DFT results

NbCrP (space group No. 62)
functional: PBE
a: 6.268 angstrom
unit cell dimension b: 3.535 angstrom
unit-cell edge length c: 7.381 angstrom
mass per unit volume: 7.142 g/cm^3
mean NN distance: 2.418 angstrom
smallest interatomic separation: 2.327 angstrom
lab value: a = 6.228, b = 3.526, c = 7.378 Å (orthorhombic TiNiSi-type, single crystal, 300 K, Pnma setting, single-crystal x-ray diffraction, on the paper's own axes)

CrTiCN (space group R3m), under +2% of biaxial strain in the (0001) plane
functional: PBEsol
remark: not the ground state
a: 3.019 angstrom
unit-cell edge length c: 13.99 angstrom

InP, (110) film, about 8 Å thick
functional: PBEsol
a: 3.854 angstrom
unit cell dimension b: 5.451 angstrom
mean NN distance: 2.613 angstrom
separation of the outermost nuclei along the surface normal: 5.895 angstrom

TiNbAlC (space group No. 164), Nb-site vanadium, 25% V
functional: PBEsol
a: 3.039 angstrom
unit-cell edge length c: 13.66 angstrom
average distance from the dopant site to its 3 nearest neighbors: 2.034 angstrom
per-atom volume change ΔV/V_0: -2.402 %

hexagonal divanadium nitride
functional: PBEsol
a: 4.849 angstrom
unit-cell edge length c: 4.492 angstrom
lab value: a = 4.917, c = 4.568 Å (β)

Ca3CTe (space group No. 221)
functional: PBE
a: 5.033 angstrom

L12 TaIr3
functional: r²SCAN
a: 3.905 angstrom
lab value: a = 3.886 Å (diffraction)

Hf2ZrS5Se (space group No. 156), Hf-site vanadium (next to 3 S and 3 Se), 12.5% V
functional: r2SCAN+D3(BJ)
a: 3.635 angstrom
unit-cell edge length c: 17.72 angstrom
average distance from the dopant site to its 6 nearest neighbors: 2.506 angstrom
per-atom volume change ΔV/V_0: -1.322 %

SnPtSe4 (space group No. 10)
functional: r2SCAN+rVV10
a: 5.788 angstrom
unit cell dimension b: 3.785 angstrom
unit-cell edge length c: 6.526 angstrom
mass per unit volume: 7.314 g/cm^3
mean NN distance: 2.555 angstrom
conventional unit-cell parameter β: 91.20 °

Mg3ZnSe4 (space group No. 166)
functional: PBEsol
a: 3.823 angstrom
unit-cell edge length c: 37.45 angstrom

InGaSe2 (space group R3m)
functional: PBE+D3(BJ)
a: 3.897 angstrom
unit-cell edge length c: 24.46 angstrom
mass per unit volume: 5.303 g/cm^3
mean NN distance: 2.572 angstrom
mean interlayer distance: 8.153 angstrom

Co3ZnF8 (space group No. 10)
functional: PBE
a: 4.742 angstrom
unit cell dimension b: 3.223 angstrom
unit-cell edge length c: 9.482 angstrom
mass per unit volume: 4.516 g/cm^3
mean NN distance: 2.036 angstrom
conventional unit-cell parameter β: 90.06 °

CdZn4Se5 (space group No. 8)
functional: r²SCAN
a: 7.036 angstrom
unit cell dimension b: 4.062 angstrom
unit-cell edge length c: 16.87 angstrom

Mg3ZnO4 (space group No. 12), Zn-site Cu, 1 in 4
functional: PBE
a: 10.03 angstrom
unit cell dimension b: 3.033 angstrom
unit-cell edge length c: 5.204 angstrom
average distance from the dopant site to its 6 nearest neighbors: 2.165 angstrom
per-atom volume change ΔV/V_0: -0.103 %

Sm-type elemental lithium
functional: PBEsol
a: 3.057 angstrom
unit-cell edge length c: 22.30 angstrom
lab value: a = 3.101, c = 22.765 Å (9-layer polytype, polycrystal, 20 K, neutron powder diffraction by Berliner et al.)

FePS3 (iron thiophosphate) (space group No. 12), S-site Cl (site 1 of 2), 5.56% Cl
functional: rev-vdW-DF2
a: 5.833 angstrom
unit cell dimension b: 10.26 angstrom
unit-cell edge length c: 6.641 angstrom
average distance from the dopant site to its nearest neighbor: 2.113 angstrom
per-atom volume change ΔV/V_0: 2.606 %

Hf2Pd (space group No. 139)
functional: PBEsol
a: 3.261 angstrom
unit-cell edge length c: 10.64 angstrom
mass per unit volume: 13.61 g/cm^3
mean NN distance: 2.853 angstrom
smallest interatomic separation: 2.853 angstrom
lab value: a = 3.251, c = 11.061 Å (X-ray powder diffraction)

Ga2In3As5 (space group No. 160)
functional: r²SCAN
a: 4.198 angstrom
unit-cell edge length c: 51.51 angstrom
mass per unit volume: 5.441 g/cm^3
mean NN distance: 2.529 angstrom
smallest interatomic separation: 2.449 angstrom

zinc-blende gallium bismide
functional: PBE
a: 6.452 angstrom

Ca3Hg3As2P (space group No. 143), As-site Si (next to 6 Ca and 3 Hg), 1 in 6
functional: PBE
a: 7.663 angstrom
unit-cell edge length c: 4.294 angstrom
average distance from the dopant site to its 9 nearest neighbors: 3.057 angstrom
per-atom volume change ΔV/V_0: -0.445 %

wurtzite GaP (space group P63mc)
functional: PBEsol
a: 3.832 angstrom
unit-cell edge length c: 6.318 angstrom
lab value: GaP (P63mc): a = 3.839, c = 6.34 Å (nanostructure, powder X-ray diffraction)

CuO (copper monoxide) (space group No. 131)
functional: PBE
a: 2.958 angstrom
unit-cell edge length c: 5.178 angstrom
mass per unit volume: 5.829 g/cm^3
mean NN distance: 1.966 angstrom
smallest interatomic separation: 1.966 angstrom
lab value: CuO (monoclinic, C2/c): density 6.4 g/cm³ (298 K)

Zr2Sn2S7Se (space group No. 8)
functional: r²SCAN
a: 12.92 angstrom
unit cell dimension b: 7.426 angstrom
unit-cell edge length c: 7.388 angstrom

Sc2InN3 (space group Immm), Ge substituting for N (site 1 of 2), 1 in 15
functional: r²SCAN
a: 3.286 angstrom
unit cell dimension b: 4.655 angstrom
unit-cell edge length c: 9.798 angstrom
average distance from the dopant site to its 6 nearest neighbors: 2.530 angstrom
per-atom volume change ΔV/V_0: 5.817 %